DFT results

| Formula | Space group | System | Method | Remark | Result | observed |
|---|---|---|---|---|---|---|
| MgTi | R-3m | - | PET-OMat-S (machine-learned potential) | - | lowest ω_opt(Γ) (< 0 if imaginary) 127.4 cm^-1 | - |
| cubic Mg3Cu3As4 | P-43m | ε_biax = +1% in the (001) plane | PET-OMat-S (machine-learned potential) | - | volume per atom 20.4 Å³/atom | - |
| face-centered cubic Ni | - | NM calculation | r2SCAN meta-GGA | doubtful: it includes the strain energy of another functional's geometry | ΔE relative to the ferromagnetic (FM) start 108.9 meV per Ni atom | - |
| InSbSe2Te | - | isolated sheet | PBE0@PBE | doubtful | IP 6.13 eV | - |
| orthorhombic ThOs2B2 | Fddd | - | DFT (PBEsol) | - | calculated band-gap energy 0.00 eV | - |
| trigonal GeTiO4 | P312 | - | r2SCAN meta-GGA | - | volume per atom 21.1 Å³/atom | - |
| trigonal SnSi3 | P3m1 | ε_biax = -1.6% in the (0001) plane | DFT (PBE) | - | strain energy 6.296 meV/atom; mean in-plane stress (negative in compression) -2.665 GPa | - |
| tetragonal ThPd2Si2 | I4/mmm | - | DFT (PBEsol) | without LO-TO splitting | highest phonon wavenumber at q = 0 (without LO–TO splitting) 422 cm^-1 | - |
| orthorhombic Fe3NiSi8 | Pmmm | - | DFT (PBEsol) | - | crystallographic density D_x 4.901 g/cm^3; average nearest-neighbor distance 2.296 angstrom; a-axis length 3.748 angstrom; cell length b 5.408 angstrom; unit-cell edge length c 7.536 angstrom; mean Fe-site bond distance (CN = 8) 2.311 angstrom | - |
| orthorhombic SnGeO4 | Pmmm | - | DFT (PBE) | - | volume per atom 11.3 Å³/atom | - |
| monoclinic HfTi2VO8 | P2 | ε_biax = -0.8% in the (010) plane | DFT (PBEsol) | - | total magnetic moment per atom 0.08 μB/atom | - |
| Ca2AlTaO6 | P4/mmm | - | rSCAN | - | volume per atom 11.5 Å³/atom | - |
| wurtzite BeO | - | ε_biax = +2.4% in the (10-10) plane | PBE+D3 | without LO-TO splitting | highest phonon wavenumber at q = 0 (without LO–TO splitting) 851 cm^-1 | unstrained BeO (bromellite, P63mc): highest zone-centre phonon = 1097 cm⁻¹ (Raman) |
| monoclinic Cd6SSe5 | Cm | - | r2SCAN meta-GGA | - | a-axis length 22.39 angstrom; cell length b 4.310 angstrom; unit-cell edge length c 7.464 angstrom; crystallographic density D_x 5.384 g/cm^3; average nearest-neighbor distance 2.620 angstrom; conventional-cell β 109.4 ° | - |
| SnO2 | P3221 | on the lattice of TiO2 | r2SCAN meta-GGA | without LO-TO splitting | highest phonon wavenumber at q = 0 (without LO–TO splitting) 830 cm^-1 | unstrained SnO2 (P42/mnm): highest zone-centre phonon = 781 cm⁻¹ (Raman) |
| rhombohedral Sb2SeTe2 | R3m | +1% uniaxial deformation along [1-100] | PBE+D3(BJ) | - | volume per atom 29.6 Å³/atom | unstrained Sb2SeTe2 (R-3m): volume = 30.32 Å³/atom (302 K, diffraction) |
| triclinic HfTa2Nb2C5 | P-1 | atomic ordering with P-1 symmetry | DFT (PBEsol) | - | crystallographic density D_x 11.66 g/cm^3; average nearest-neighbor distance 2.217 angstrom; a-axis length 5.479 angstrom; cell length b 5.481 angstrom; unit-cell edge length c 8.368 angstrom | - |
| cubic YSn3 | Pm-3m | - | r2SCAN meta-GGA | - | lowest ω_opt(Γ) (< 0 if imaginary) 63.57 cm^-1 | - |
| orthorhombic Sr2ScNbO6 | Pmm2 | - | MACE-MPA-0+D3(BJ) (machine-learned potential) | - | lowest ω_opt(Γ) (< 0 if imaginary) -106.9 cm^-1 | - |
| rhombohedral Sn3PtS7Se | R3m | - | PW91 | - | calculated direct band gap 0.789 eV | - |
| FePtNi6 | Pmm2 | - | MACE-MPA-0 (machine-learned potential) | - | G_VRH 81.40 GPa; polycrystalline Young's modulus (Hill) 215.8 GPa; Poisson's ratio from the Hill-averaged bulk and shear moduli 0.326; longitudinal sound speed in the polycrystalline material 5.426 km s⁻¹; aggregate shear-wave velocity V_S 2.760 km s⁻¹; θ_D from elastic constants 405.4 K | - |
| La2CoO4 | Cmce | started as Cmc21 | TPSS | doubtful: it includes the strain energy of another functional's geometry | formation energy -2.70 eV atom⁻¹ | - |
| PbTiTe3 | R3m | - | SevenNet-l3i5 (machine-learned potential) | doubtful: it includes the strain energy of another functional's geometry | formation energy -0.48 eV atom⁻¹ | - |
| In4B4As3Sb5 | Pmm2 | - | DFT (PBEsol) | - | volume per atom 23.4 Å³/atom | - |